Compound  Space group  Case  Theory  Remark  Result  measured
La₃Mn₃Fe₂O₁₂  P1  -  r2SCAN  -  computed energy gap 0.40 eV  -
TlAg₅S₃  P6₃/mcm  -  HSE06  -  formation energy -0.20 eV atom⁻¹  -
Pt₂AlIBr₆  P-1  -  HSE06  -  computed energy gap 2.13 eV  -
BaSrP2Se6  P21  gap: HSE06, wavelength: 589, thickness: 500  r2SCAN+rVV10  -  computed Kane energy at the minimum direct band gap 0.26 eV  -
LiFe₆PdN₂  P4/mmm  -  r2SCAN  the magnetic order is undecided  magnetic moment 0.00 μB/atom  -
NiTiN₂  R-3m  -  r2SCAN  -  magnetic moment 0.00 μB/atom  -
RbMgP  P4/nmm  -  r2SCAN  -  formation energy -0.78 eV atom⁻¹  -
IrTeI  P3m1  -  r2SCAN+rVV10  -  formation energy -0.20 eV atom⁻¹  -
EuIn₂P₂  P6₃/mmc  -  r2SCAN+rVV10  -  D_calc 5.84 g/cm3; E_compound − E_competing phases -44 meV atom⁻¹; cohesive energy per atom 3.75 eV atom⁻¹; density of states at the Fermi level 0.03 per eV per atom  density = 5.799 g/cm³ (hexagonal, single crystal, 90 K, X-ray density from lattice parameters)
Bi₂AlS₄Br  C2/m  -  HSE06+D3  -  computed energy gap 2.44 eV  -
TlCo2Se2  I4/mmm  -  PBEsol  -  mean atomic volume 18.9 Å3/atom  volume = 19.73 Å³/atom (diffraction)
ZnBeS2  Cm  -  r2SCAN  -  D_calc 3.42 g/cm3; E_compound − E_competing phases 19 meV atom⁻¹; cohesive energy per atom 3.88 eV atom⁻¹  -
K2Ti6O12S  C2/m  -  r2SCAN+rVV10  -  shear elastic modulus 33 GPa; E 83 GPa  -
KNbWO6  P41  -  DD-r2SCANH with spin-orbit coupling  -  computed energy gap 5.48 eV  -
Na₂SrCo(PO₄)₂  P2₁/c  element: Na  r2SCAN+U  -  hull distance of the fully Na-depleted structure 104 meV atom⁻¹  -
PbHfO₃  Pnma  -  PBE  -  computed direct band gap 2.70 eV  PbHfO3 (perovskite, Pbam): band gap = 3.4 eV (optical measurement)